According to r²SCAN0, Pb2Sn2MgCdSe6 [C2] has a theoretical direct band gap of 1.643 eV.

At the r²SCANh level, Ba3In2O6 [I4/mmm, no. 139] shows a theoretical direct band gap of 2.649 eV and a median photon energy hν for optical transitions of 9.000 eV.

According to B3LYP, α-cadmium indium selenide (cell parameters taken from MgIn2Se4) has a theoretical direct band gap of 1.956 eV. Experimentally, unstrained CdIn2Se4 (α, P-42m) has a smallest direct gap of 1.65 eV (thermoreflectance).

At the HSE level, BaHfSb2O8 [C2/m] (+0.75% biaxial strain in the (001) plane) shows a theoretical direct band gap of 4.349 eV, a strain-induced change in total energy of 0.413 meV/atom and a mean in-plane normal stress in the tension-positive convention of 0.751 GPa.

At the HSE level, LiAuH2S2 [Pm] (at 12 GPa) shows a theoretical direct band gap of 2.011 eV.

At the HSE level, Al4CO4 [Cmc21] (+1% uniaxial strain along [100]) shows a theoretical direct band gap of 5.282 eV, a median photon energy hν for optical transitions of 10.86 eV, a strain-induced change in total energy of 0.858 meV/atom and a uniaxial tensile stress (negative in compression) of 2.305 GPa.

At the HSE06+D3(BJ) level, C4H12F4O2Se2Sn2 [P-1, no. 2] (at 2 GPa) shows a theoretical direct band gap of 4.866 eV and a harmonic mean of the directional hole effective masses of 1.787 m_0.

According to r²SCAN+D3(BJ), C40H42 [P-1] (at 1 GPa) has a theoretical direct band gap of 1.708 eV. In experiments on C40H42 (P-1), the optical gap is 2.47 eV (film, optical absorption onset).

According to HSEsol, ordered Li2HfSe2.5S0.5 [Pm, no. 6] has a theoretical direct band gap of 1.583 eV and a median photon energy hν for optical transitions of 5.703 eV.

At the r²SCAN level, ordered CuZn0.5Cd0.5GaS3 [P1, no. 1] shows a theoretical direct band gap of 0.810 eV.

At the HSE level, magnesium orthovanadate [R-3m, no. 166] shows a theoretical direct band gap of 4.908 eV. Experimentally, Mg3V2O8 (Cmce) has an optical gap of 3.85 eV (fundamental absorption boundary, optical absorption).

According to B1WC, ordered Ba1.5Sr0.5MgSi2O7 [Cm, no. 8] (+3% uniaxial deformation along [010]) has a theoretical direct band gap of 6.051 eV.